{"compound": "aluminium phosphide", "space_group": "P63mc, #186", "method": "r²SCAN+rVV10", "formation energy [eV/atom]": -0.7, "expt.": "AlP (F-43m): formation enthalpy = -39.8 kcal/mol (298 K)"}
{"compound": "Mg2Si2C2O3", "space_group": "P-3m1, #164", "method": "r²SCAN", "magnetic moment [μB/atom]": 0.0}
{"compound": "NaTlSb4", "space_group": "C2, #5", "method": "r²SCAN+rVV10", "formation energy [eV/atom]": -0.1}
{"compound": "Pt2VO6", "space_group": "C2/m, #12", "method": "r²SCAN+U", "calculated band gap with spin-orbit coupling [eV]": 0.71}
{"compound": "MgPdSn", "space_group": "F-43m, #216", "method": "a learned potential", "height above the crystal of the lowest other structure that a search finds, as a learned potential, and not DFT, relaxes both [meV per atom]": -3}
{"compound": "YTa2C3", "space_group": "P-3m1, #164", "system": "spin-orbit: if heavy", "method": "Ziman's formula (on r²SCAN's electron-phonon coupling, with PBEsol's spin-orbit correction)", "rise of the phonon-limited resistivity with temperature at 300 K in r2SCAN, with any correction for spin-orbit coupling [% per K]": 0.428}
{"compound": "wolframite-type scandium tantalate", "method": "r²SCAN with the gap of HSE06, with independent particles", "highest principal long-wave refractive index": 2.12, "energy of the single oscillator that stands for its dispersion [eV]": 9.2}
{"compound": "Cs4Te3S3", "space_group": "P21/m, #11", "method": "DD-RSH-CAM with spin-orbit coupling", "calculated excess of the least direct gap over the band gap by DD-RSH-CAM [eV]": 0.03}
{"compound": "Ga4Si", "space_group": "I4/m, #87", "method": "r²SCAN", "magnetic moment [μB/atom]": 0.0}
{"compound": "PbPtS", "space_group": "P213", "system": "temperature: 300", "method": "r²SCAN", "lattice thermal conductivity along c at 300 K by the Boltzmann equation in r2SCAN [W/(m K)]": 8.12}
{"compound": "Sr5Ge2N6", "space_group": "C2/m, #12", "system": "(11-1) face", "method": "r²SCAN", "ionization potential [eV]": 2.7}
{"compound": "Td-molybdenum ditelluride", "method": "r²SCAN+rVV10", "remark": "without scattering by electrons; metallic, and in good metals electrons carry most of the heat; the lattice part leaves out scattering by electrons, so may be too high", "lattice thermal conductivity along a at 300 K by the Boltzmann equation in r2SCAN [W/(m K)]": 9.60, "lattice thermal conductivity along b at 300 K by the Boltzmann equation in r2SCAN [W/(m K)]": 12.47, "lattice thermal conductivity along c at 300 K by the Boltzmann equation in r2SCAN [W/(m K)]": 1.10, "mean lattice thermal conductivity with one isotope of each element at 300 K by the Boltzmann equation in r2SCAN [W/(m K)]": 7.90, "lattice thermal conductivity in its best direction at 300 K by the Boltzmann equation in r2SCAN [W/(m K)]": 12.47, "expt.": "MoTe2 (P63/mmc): thermal conductivity = 19 W/(m K) (single crystal, in the basal plane, 300 K, beam-offset TDTR), thermal conductivity = 2.5 W/(m K) (single crystal, along c, 300 K, TDTR)"}
{"compound": "Zr7MnCo12CuSn7", "space_group": "F-43m, #216", "method": "r²SCAN", "remark": "the magnetic order is undecided", "largest atomic moment [μB]": 3.25, "magnetisation [T]": 0.00, "size of the spin polarisation at Fermi level [%]": 0.00, "lead of parallel spins over the best other order [meV per magnetic atom]": -11}
{"compound": "WMoSe2S2", "space_group": "P-6m2, #187", "system": "carriers: holes", "method": "PBEsol, with HSE06's band energies", "hole mobility from full matrix elements, along the best axis [cm²/(V s)]": 1400, "hole mobility in the basal plane [cm²/(V s)]": 1400, "hole mobility along c, where the crystal is tetragonal, trigonal or hexagonal [cm²/(V s)]": 70, "weighted hole mobility, the mobility times the density-of-states mass to the power 3/2 [cm²/(V s)]": 760, "momentum relaxation time of holes [fs]": 330, "size of the Seebeck coefficient with 10¹⁸ holes per cm³, by that model [μV/K]": 430}
{"compound": "K2HfO3", "space_group": "Pmc21", "method": "r²SCAN0", "remark": "without LO-TO splitting", "highest zone-center phonon [cm-1]": 800}
{"compound": "PtBe4Al", "space_group": "P-6m2", "method": "r²SCAN", "volume [Å³/atom]": 11}